DFT results

According to PBE+D3(BJ), pyrite-type RuSe2 has a volume of 17 A^3/atom. In the lab, it shows a volume of 17.42 Å³/atom (diffraction).
At the r²SCAN level, Al3 Mo1 Ni1 Pt1 (Amm2, no. 38) shows a volume of 14 A^3/atom.
According to PBEsol, Ca2 Ge1 N4 Ti1 (I-4, no. 82) ((001) biaxial strain, ε = -2%) has a volume of 14 A^3/atom.
At the r²SCAN level, La1 Na2 O4 Y1 (C2/m, no. 12) (under uniaxial strain of -3% in the [100] direction) shows a volume of 15 A^3/atom.
At the MACE-MPA-0 (machine-learned potential) level, Co1 Fe1 Ni1 (P2/m, no. 10) shows a volume of 11 A^3/atom.
According to rev-vdW-DF2, ZnPbO2 (P4mm) (+1% uniaxial strain along [100]) has a volume of 16 A^3/atom.
According to LDA, monoclinic Cu6Sn5 ((001) biaxial strain, ε = +3%) has a volume of 17 A^3/atom. In the lab, unstrained Cu6Sn5 (C2/c) shows a volume of 17.78 Å³/atom (diffraction).
At the PBE+U level, Cs1 F7 Fe1 Zr1 (Cmcm, no. 63) shows a volume of 16 A^3/atom.
At the PET-OMat-S (machine-learned potential) level, Hf1 N6 Zr5 (Pmmm, no. 47) shows a volume of 12 A^3/atom.
According to Tersoff (force field), ordered Ge0.4Si0.6 (C2/m, no. 12) ((001) biaxial strain, ε = +1.2%) has a volume of 21 A^3/atom.
According to r²SCAN, ordered PbTe0.5S0.5 (P4/mmm, no. 123) has a volume of 31 A^3/atom.
At the AM05 level, As3 Ga2 In4 Sb3 (Amm2, no. 38) (pressurized to 3 GPa) shows a volume of 23 A^3/atom.
According to MACE-MPA-0 (machine-learned potential), PbCdS2 (P3m1) has a volume of 31 A^3/atom.
At the PET-OMat-S (machine-learned potential) level, Cu1 Fe1 Se2 (P3m1, no. 156) ((0001) biaxial strain, ε = +0.75%) shows a volume of 22 A^3/atom. In experiments on unstrained Cu1 Fe1 Se2 (P-42c), the volume is 21.12 Å³/atom (diffraction).
At the SevenNet-l3i5 (machine-learned potential) level, Au1 Cu2 (P63/mmc, no. 194) (pressurized to 6 GPa) shows a volume of 14 A^3/atom.
At the PBEsol level, GeSiN2O (Cc) (Cc order with 71% unlike pairs) shows a volume of 13 A^3/atom.
At the SevenNet-0 (machine-learned potential) level, sellaite (MgF2) (under uniaxial strain of -1.5% in the [100] direction) shows a volume of 11 A^3/atom. Experiment gives unstrained MgF2 (P42/mnm) a volume of 10.88 Å³/atom (diffraction).
According to PBEsol, antifluorite Rb2Se (Fm-3m) has a volume of 42 A^3/atom. Experiment gives Rb2Se (Fm-3m) a volume of 42.97 Å³/atom (diffraction).
At the PBEsol level, As2 Ba1 Ni2 (C2/m, no. 12) shows a volume of 19 A^3/atom.
According to PET-OMat-S (machine-learned potential), Sn3Si5 (Cmm2) has a volume of 26 A^3/atom.
At the r²SCAN level, ordered KTa0.5Nb0.5O3 (Fm-3m, no. 225) (pressurized to 2.5 GPa) shows a volume of 13 A^3/atom.
According to PBE, Cd1 Li1 Sn1 (P63/mmc, no. 194) has a volume of 23 A^3/atom.
At the r²SCAN+D3(BJ) level, Mo2 Se8 Ta1 W1 (Pmm2, no. 25) ((010) biaxial strain, ε = +0.75%) shows a volume of 21 A^3/atom.
According to PBEsol, ordered MgGa0.5Al1.5O4 (Cm, no. 8) (under uniaxial strain of +1.2% in the [010] direction) has a volume of 10 A^3/atom.